DFT results

PBEsol gives ordered W<sub>0.5</sub>Mo<sub>0.5</sub>Si<sub>2</sub> [C2/m] a formation energy of -0.53 eV per atom.

PBE0@PBE gives Ga<sub>2</sub>AlP<sub>2</sub>As(11-20) surface [P3m1] (3.9 Å thick) an E<sub>vac</sub> − E<sub>CBM</sub> of 3.10 eV.

PW91 predicts that Ge<sub>4</sub>Si<sub>3</sub>C(11-20) surface [P3m1] (3.8 Å thick) has a valence band maximum below the vacuum level of 4.79 eV.

r²SCAN gives the (11-20) surface of CdHgTe2 [P3m1] (4.6 Å film) a valence band maximum below the vacuum level of 5.59 eV.

PBE predicts that ordered Co<sub>2</sub>Hf<sub>0.5</sub>Zr<sub>0.5</sub>Ge<sub>2</sub> [Cmmm] has an electronic density of states near the Fermi level (within about 0.4 eV) of 0.759 states/eV per atom.

PBEsol gives Al5P4As [I-4] an a of 8.714 angstrom, a cell length c of 5.512 angstrom, a ρ<sub>calc</sub> of 2.648 g/cm^3, a mean nearest-neighbour (NN) spacing of 2.377 angstrom and a minimum atomic pair distance r<sub>min</sub> of 2.369 angstrom.

PET-OMat-S+D3(BJ) (machine-learned potential) gives ordered Si<sub>2.5</sub>Ge<sub>0.5</sub>N<sub>4</sub> [I-4] a formation energy of -1.03 eV per atom.

PBE0@PBE gives a freestanding sheet of Ge<sub>5</sub>SiAsP<sub>5</sub> a computed largest eigenvalue gap in the neighborhood of the Fermi level of 2.908 eV and a computed E<sub>LUMO</sub> − E<sub>HOMO</sub> of 2.908 eV.

PBEsol gives the (10-10) surface of Hf2TiCN2 [P-3m1] (11.0 Å film) a work function of 3.73 eV.

PBEsol gives Pd<sub>2</sub>AgSn<sub>2</sub> [P3m1] a formation energy of -0.40 eV per atom.

PBE+D3 predicts that β-MgCl<sub>2</sub> [P-3m1] has a formation energy of -2.04 eV per atom. As measured, MgCl2 (R-3m) has a formation enthalpy of -641.7 kJ/mol (298 K, reviewed thermochemical data).

PBE gives Si<sub>2</sub>N<sub>2</sub>O(110) surface [Cmc2<sub>1</sub>] (4.7 Å thick) a valence band maximum below the vacuum level of 7.02 eV.

r²SCAN gives ScTaO<sub>4</sub>(100) surface [I-4m2] (3.9 Å thick) a valence band maximum below the vacuum level of 7.64 eV.

r2SCAN+rVV10 gives LiCoAs(100) surface [P4/nmm] (7.5 Å thick) an electronic density of states near the Fermi level (within about 0.2 eV) of 0.565 states/eV per atom.

LDA predicts that a neutral vacancy on the O sublattice (site 1 of 2) in PbSb<sub>2</sub>O<sub>3</sub>S<sub>3</sub> [Cm] (27-atom supercell) has a computed largest eigenvalue gap in the neighborhood of the Fermi level of 0.840 eV and a computed E<sub>LUMO</sub> − E<sub>HOMO</sub> of 0.840 eV.

r²SCAN predicts that a neutral vacancy on the N sublattice (next to 3 Sc and 3 Y) in YSc<sub>2</sub>InN<sub>4</sub> [R3m] (32-atom supercell, elemental reference states) has a ΔE<sub>f</sub> of 4.40 eV.

LDA gives a N dopant on a C site (site 3 of 5) in ordered Sn<sub>0.2</sub>Si<sub>0.8</sub>C [Cm] (1/15 substitution) (remark: doubtful: it includes the strain energy of another functional's geometry) a substitution energy of -1.51 eV.

PBE predicts that NaPd2O3 [R-3m] has a formation energy of -0.74 eV per atom.

SCAN gives a neutral vacancy on the W sublattice in hexagonal WC [P-6m2] (36-atom supercell) an electronic density of states near the Fermi level (within about 0.4 eV) of 0.236 states/eV per atom.

LAK gives a Sb dopant on a Si site in TiTaSi<sub>2</sub> [Immm] (1/16 substitution) (remark: doubtful: it includes the strain energy of another functional's geometry) a substitution energy of 1.09 eV.

r²SCAN predicts that a freestanding sheet of TaSe<sub>2</sub> [P6<sub>3</sub>/mmc] (layer number N = 1) has an electronic density of states near the Fermi level (within about 0.2 eV) of 0.769 states/eV per atom.

PBEsol predicts that a neutral Al vacancy in CoCuAl2 [P4/mmm] (32-atom cell) has a mean outward relaxation of the nearest neighbours around the defect of -0.040 angstrom and a maximum host-atom displacement of 0.135 angstrom.

PBE predicts that 2H delafossite CuGaO<sub>2</sub>(11-20) surface (4.5 Å thick) has a surface energy γ of 0.93 J/m2.

SCAN gives a neutral vacancy on the In sublattice (next to 3 As and 1 P) in ordered In<sub>0.6</sub>Ga<sub>0.4</sub>P<sub>0.2</sub>As<sub>0.8</sub> [Cm] (30-atom supercell) (remark: doubtful) a total spin magnetic moment of the cell of 1 Bohr magnetons.